We ran vdW-DF on HfWS2Te2 [P3m1] and found that its formation energy is -0.8 eV/atom.
When GaAlNAs [P2221, no. 17] ((010)-plane biaxial strain: +2%) is calculated with rSCAN, the calculated band gap is 0.0 eV.
We ran HISS+SOC on Ti3AuN2 [P63/mmc, no. 194] and found that its density of states within about 0.4 eV of the Fermi level is 0.399 states/eV per atom.
When Al4C2SSe [I-4] (+3.6% shear strain between [100] and [001]) is calculated with PBEsol, the energy relative to the unstrained cell is 5.768 meV/atom and the shear stress is 3.254 GPa.
We ran r2SCAN on TiNb2Co [Imm2] (on the lattice of TiMo2Co) (remark: without LO-TO splitting) and found that its highest zone-center phonon frequency is 316 cm-1.
When In3AsSb2 [P63mc, no. 186] is calculated with PBEsol (remark: without LO-TO splitting), the highest zone-center phonon frequency is 203 cm-1.
When orthorhombic InS [Pnnm] is calculated with PET-OMAD-S (machine-learned potential), the volume is 23 Å³/atom. In experiments on it, the volume is 23.29 Å³/atom (diffraction).
We ran PET-OMAD-S (machine-learned potential) on Ir3In2Al [P4/mmm, no. 123] and found that its bulk modulus is 198 GPa.
We ran PBEsol on CdGa4As4S [R3m, no. 160] and found that its lowest optical phonon at the zone centre (negative if imaginary) is 37.07 cm⁻¹, its mean lattice thermal conductivity at 300 K is 14.81 W/(m K), its lattice thermal conductivity across the c axis at 300 K is 17.53 W/(m K) and its mean lattice thermal conductivity at 300 K with a single isotope of each element is 15.12 W/(m K).
When ordered Hg0.6Zn0.4Te [I-4m2, no. 119] is calculated with LDA, the lowest optical phonon at the zone centre (negative if imaginary) is 20.55 cm⁻¹.
When ordered Cs0.25Rb0.25Na0.5Br0.25Cl0.75 [Cm, no. 8] is calculated with PBEsol, the static dielectric constant is 6.
When 3R-silver indium oxide is calculated with LDA, the volume is 14 Å³/atom. Experimentally, AgInO2 (R-3m) has a volume of 14.63 Å³/atom (diffraction).
We ran PBEsol on Zr2GaC [C2/m, no. 12] and found that its volume is 16 Å³/atom.
We ran LDA on Hf3Te2SeH3I3 [Cm] and found that its formation energy is -1.1 eV/atom.
When Sc3In3AlN7 [R3m, no. 160] is calculated with PBEsol, the hole mass (harmonic mean over directions) is 0.517 m_e, the shear modulus (Hill average) is 126.2 GPa, the Young's modulus (Hill average) is 313.6 GPa, the elastic constant C11 is 386.5 GPa and the elastic constant C12 is 123.5 GPa.
When Sc3InO [Pm-3m, no. 221] is calculated with PBEsol, the phonon-limited resistivity at 300 K is 26 μΩ cm.
When CaRuZn2 [P4/mmm, no. 123] is calculated with PET-OMAD-S (machine-learned potential), the lowest optical phonon at the zone centre (negative if imaginary) is 145.6 cm⁻¹.
We ran WC on CaMg3AsSe2Cl [Immm] (remark: doubtful: it includes the strain energy of another functional's geometry) and found that its formation energy is -1.3 eV/atom.
We ran GW (G₀W₀@r²SCAN) on InAlGa2As4 [I-4] and found that its calculated band gap is 1.6 eV.
When K2AgSbO4 [I-4, no. 82] ((001)-plane biaxial strain: -2%) is calculated with r²SCAN+SOC, the calculated band gap is 1.2 eV.
When Sb2S2Se [R-3m, no. 166] ((0001)-plane biaxial strain: -0.75%) is calculated with rVV10 (remark: without LO-TO splitting), the highest zone-center phonon frequency is 263 cm-1.
When CaSc2TiO6 [R-3] is calculated with r²SCAN+rVV10, the volume is 13 Å³/atom.
When In5GaP4As2 [P3m1, no. 156] (in the In5GaP4Sb2 lattice) is calculated with HSE06, the calculated band gap is 0.3 eV.
When In6AsSb5 [P3m1, no. 156] is calculated with PET-OMAD-S (machine-learned potential), the lowest optical phonon at the zone centre (negative if imaginary) is 22.94 cm⁻¹, the mean lattice thermal conductivity at 300 K is 7.927 W/(m K), the lattice thermal conductivity across the c axis at 300 K is 8.042 W/(m K), the lattice thermal conductivity along the c axis at 300 K is 7.698 W/(m K) and the mean lattice thermal conductivity at 300 K with a single isotope of each element is 7.956 W/(m K).